crystal	symmetry	system	experimental value	theory	remark	result
Cl4SSc4Se3	#11	-	-	DFT (r2SCAN)	-	r2SCAN electronic dielectric constant 5.36
Li2Mg2O9W2	#165	-	-	hybrid DFT (HSE06)	-	computed energy gap 5.20 eV
ScIn3O6	Ia-3	-	-	DFT (r2SCAN)	-	computed energy gap 2.56 eV
C5Hf2Ta4	#151	-	-	DFT (r2SCAN)	-	G 178 GPa; Young modulus 434 GPa
Cd2Cu3Ga	#166	-	-	DFT (r2SCAN)	-	K0 113 GPa
Sn2Ta	#70	-	-	DFT (PBEsol)	-	crystallographic density Dx 10.60 g/cm3; energy relative to competing phases -41 meV/atom; total density of states (TDOS) at EF 0.54 per eV per atom
KLa4SiTe4	#166	-	-	DFT (r2SCAN)	-	E_f -1.62 eV atom⁻¹
Y5Si4	Pnma	-	Y5Si4 (phase not stated): density 4.51 g/cm³ (X-ray)	DFT (LDA)	-	crystallographic density Dx 4.68 g/cm3; energy relative to competing phases 20 meV/atom; total density of states (TDOS) at EF 1.03 per eV per atom
Al2FeOs2Ti	#65	-	-	DFT (r2SCAN)	-	current spin polarization P (majority minus minority) 0.00 %; lowest plasma frequency ωp along any direction 1.86 eV; maximum plasma frequency over all directions 3.85 eV; ρλ product 16.9 10⁻¹⁶ Ω m²; (ρλ)_min (best transport axis) 12.2 10⁻¹⁶ Ω m²; resistivity–mean free path product along the least favorable axis 44.3 10⁻¹⁶ Ω m²
InSbTh2	#225	(321) slab	-	r2SCAN+rVV10	-	surface energy σ 0.95 J m⁻²
O6Ti2V	#12	-	-	r2SCAN+rVV10	-	site magnetic moment (max.) 0.69 Bohr magnetons; μ0M 0.00 T; energy gain of the FM state over the most stable alternative spin configuration -4 meV per magnetic atom
Al15AsBeHf7O40	#1	-	-	r2SCAN0	-	mean atomic volume 10.9 A^3/atom
F5KMo2O4	#11	-	-	HSE06+D3	-	mean atomic volume 14.4 A^3/atom
HRbTeZn	#11	-	-	DFT (r2SCAN)	-	crystallographic density Dx 3.79 g/cm3; energy relative to competing phases 40 meV/atom; atomisation energy per atom 2.33 eV atom⁻¹
GeLa3LiS7	#173	-	-	r2SCAN+rVV10	-	mean atomic volume 22.5 A^3/atom
CsTh2I5	Pbcm	-	-	r2SCAN+rVV10	-	mean specific surface energy of the Wulff polyhedron 0.24 J m⁻²; proportion of the equilibrium particle surface occupied by the dominant facet type 62 %; flatness of the equilibrium crystal shape 3.54; particle elongation (Gibbs–Wulff construction) 1.07; formation energy of a 5 nm nanoparticle -1.222 eV atom⁻¹
NiV2O6	P2/m	-	NiV2O6 (P-1): volume 10.88 Å³/atom (diffraction)	r2SCAN+U	-	mean atomic volume 12.2 A^3/atom
Ba8GdNaO32Sr6	#1	-	-	DFT (r2SCAN)	-	crystallographic density Dx 5.15 g/cm3; energy relative to competing phases 42 meV/atom; atomisation energy per atom 4.60 eV atom⁻¹
Bi2Ge2O7	I-42d	Ga on Ge's site	-	r2SCAN, against HSE06's band edges	-	donor ionization energy 2.44 eV; dopant acceptor ionization energy EA − EV 0.87 eV; deepest defect level measured from the nearest band edge 0.87 eV
LiP3	#151	-	-	r2SCAN+rVV10	-	E_f -0.27 eV atom⁻¹
Al6Ba4O12Te	#217	(110) slab	-	DFT (r2SCAN)	-	surface energy σ 1.13 J m⁻²
Mo3N2	P63/mcm	-	-	DFT (r2SCAN)	-	mean atomic volume 11.2 A^3/atom
Hg2Ir4Sc3	#139	-	-	DFT (r2SCAN)	-	crystallographic density Dx 13.79 g/cm3; energy relative to competing phases 173 meV/atom; atomisation energy per atom 5.22 eV atom⁻¹; total density of states (TDOS) at EF 0.31 per eV per atom
Cd14Se16Sn	#8	point defect Cu_i	-	r2SCAN+rVV10	may include the filling of a band	binding energy (BE) of one additional Cu atom 0.12 eV
elpasolite Cl6Cs2LiLu	-	-	-	hybrid DFT (HSE06)	-	computed energy gap 6.76 eV
CsPt4Sn4Sr	#123	-	-	r2SCAN+rVV10	-	crystallographic density Dx 9.37 g/cm3; energy relative to competing phases 136 meV/atom; atomisation energy per atom 4.67 eV atom⁻¹; total density of states (TDOS) at EF 0.46 per eV per atom
MoN2Sc	#62	-	-	revTPSS	-	computed energy gap 0.00 eV
B16Bi8Fe7O48Pr	#148	-	-	Slack's formula on r2SCAN+U's elastic constants	-	Slack-model lattice thermal conductivity κL at 300 K 1.4 W/(m·K)
orthorhombic yttrium fluoride	#62	-	-	DFT (r2SCAN)	-	particle elongation (Gibbs–Wulff construction) 1.1; flatness of the equilibrium crystal shape 1.09; proportion of the equilibrium particle surface occupied by the dominant facet type 42 %; mean specific surface energy of the Wulff polyhedron 0.70 J m⁻²; formation energy of a 5 nm nanoparticle -4.416 eV atom⁻¹; ECS sphericity 0.90
Be2Te3Zn	#9	(22-1) slab	-	DFT (r2SCAN)	-	surface energy σ 0.54 J m⁻²
AsBi7O12	#6	-	-	DFT (r2SCAN)	-	crystallographic density Dx 8.52 g/cm3; atomisation energy per atom 3.89 eV atom⁻¹
HgTe2O5	Pbcn	-	-	hybrid DFT (HSE06)	-	computed energy gap 3.13 eV